Formula	Symmetry	Case	Theory	Remark	Result	lab value
ordered CuBr$_{0.5}$I$_{0.5}$	P4$_2$cm	-	rVV10	-	hole effective mass m$_h$* harmonically averaged over directions 0.796 m0	-
ordered In$_{0.75}$Al$_{0.25}$Sb$_{0.25}$P$_{0.75}$	Pmm2	-	r2SCAN+SOC	-	theoretical smallest direct gap 0.829 eV	-
CsKLi2ZrSe4	P2	-1% uniaxial strain along [100]	r2SCAN	-	theoretical smallest direct gap 2.893 eV	-
MgCd$_2$S$_3$	P3m1	(0001) biaxial strain, ε = -1%	r2SCAN	-	E$_{strain}$ 1.441 meV per atom; mean in-plane normal stress in the tension-positive convention -0.953 GPa	-
CrCl$_3$	R-3c	-	mTASK	-	magnetization M 0.00 μ_B/atom	CrCl3 (rhombohedral low-temperature phase, R-3): saturation moment per atom = 0.75 μB (in a saturating field, 2 K, magnetization)
ZnTa$_2$O$_6$	Imm2	-	r2SCAN	doubtful	effective mass of electrons 0.80 m0	-
In3Al2AsSb4	R3m	at 1 GPa	HSE06	-	atomic volume 30.8 A^3/atom	-
VP$_2$	C2/m	-	r2SCAN	-	shortest bond length from V to its first coordination sphere 2.418 Å; maximum first-shell V–neighbour separation r$_{max}$ 3.112 Å	-
Ti$_2$CrH$_2$	I4/mmm	-	r2SCAN+rVV10	-	electronic density of states near the Fermi level (within about 0.2 eV) 0.604 states/eV per atom	-
MgSc2SeSTe2	No. 1	same cell size and shape as MgIn2SeSTe2	r2SCAN	-	frequency of the lowest Γ-point optical mode (negative values denote imaginary frequencies) 49.07 cm⁻¹; ε$_∞$ (isotropic average) 5.512; directionally averaged long-wavelength refractive index 2.348	-
Ti8PbGe3	Imm2	-	MACE-MPA-0 (machine-learned potential)	-	Voigt–Reuss–Hill shear modulus 63.56 GPa; Hill Young's modulus E$_H$ 167.0 GPa; highest Γ-point phonon frequency of the simulation cell 277.5 cm⁻¹; enthalpy of mixing ΔH$_{mix}$ from the P63/mmc end members Ti$_2$Ge and Ti$_2$Pb 13.62 meV per atom; ν$_{VRH}$ 0.314; polycrystalline longitudinal elastic wave velocity v$_l$ 5.894 km s⁻¹	-
ordered Zr$_{0.5}$Ti$_{0.5}$S$_2$Br$_2$	C2	-	LDA	-	atomic volume 23.6 A^3/atom	-
ordered In$_{0.8}$Ga$_{0.2}$As$_{0.2}$Sb$_{0.8}$	R3m	under 1.5 GPa	r2SCAN	-	frequency of the lowest Γ-point optical mode (negative values denote imaginary frequencies) 26.71 cm⁻¹	-
Hf$_2$NbC$_2$N	I4mm	-	AM05	-	electronic density of states near the Fermi level (within about 0.2 eV) 0.284 states/eV per atom	-
Na$_2$ZnSnSeTe$_3$	Cm	-	PBEsol	-	ΔE$_f$ -0.48 eV per atom	-
HgGaSbTe	R3m	-	r2SCAN	doubtful: two programs disagree under PBEsol	isotropic average of the lattice thermal conductivity tensor at 300 K 2.224 W/mK; κ$_{ph}$ ∥ c at 300 K 1.698 W/mK; Tr(κ$_L$)/3 at 300 K with zero isotopic mass variance 2.241 W/mK	-